Simulation summary

Formula	Space group	Case	Theory	Remark	Result	measured
Ru2TiGe	Fm-3m	-	HSE	-	energy of formation -0.98 eV/atom	-
Y₂Te₅O₁₃	P1̄	-	G₀W₀@r2SCAN (with r2SCAN's spin-orbit coupling added)	-	calculated least direct gap by G0W0 with spin-orbit coupling 4.92 eV; calculated excess of the least direct gap over the band gap by G0W0 with spin-orbit coupling 0.08 eV	-
Sr2CuNi2V3O12	C2/c	-	r2SCAN+U	-	energy of formation -2.30 eV/atom	-
(1 1 0)-oriented Rb₃Ni₂Se₄ surface	C2	slab: large	RPBE	relaxed again to a volume 11% larger than its try's	adsorption energy of OH by RPBE 0.53 eV; adsorption energy of OOH by RPBE 3.81 eV; adsorption energy of OH less that of OOH by RPBE -3.29 eV	-
Sr₂Ru₃O₈	C2/m	-	r2SCAN+rVV10	-	largest atomic moment 1.09 μB; magnetisation 0.00 T; lead of parallel spins over the best other order -69 meV per magnetic atom	-
2H-MoTe₂	-	-	evGW0 from r2SCAN	-	least direct gap by evGW0 1.32 eV	smallest direct gap 1.06 eV (spectroscopic ellipsometry)
Sc₂Cr₃O₁₂	P1̄	-	r2SCAN+rVV10	-	density 2.86 g/cm³; energy above competing phases 30 meV/atom; cohesive energy 5.57 eV/atom	-
(H3O)2(N2O4)(NO3)2	P-1	-	r2SCAN+rVV10	-	hole self-trapping energy 1.15 eV; depth of the self-trapped hole's level 2.77 eV	-
BaLa₅Al₂O₂	P4/mmm	-	r2SCAN+rVV10	-	density 5.82 g/cm³; energy above competing phases 54 meV/atom; cohesive energy 5.07 eV/atom; states at Fermi level 0.48 per eV per atom	-
Zr3Ta2Ga3C	P4/mmm	-	r²SCAN	-	volume 17.2 Å³/atom	-
(0 0 1)-oriented Ba₃Hf₂O₇ surface	I4/mmm	-	the study of adsorption in HSE06+D4 (starting from r2SCAN's structures)	-	adsorption energy of F by HSE06+D4 0.89 eV	-
ScSiTeSe₂	P1̄	-	the study of doping limits (r2SCAN+rVV10, against HSE06's band edges)	-	p-type doping limit above the valence-band top 0.21 eV; n-type doping limit below the conduction-band bottom -0.24 eV	-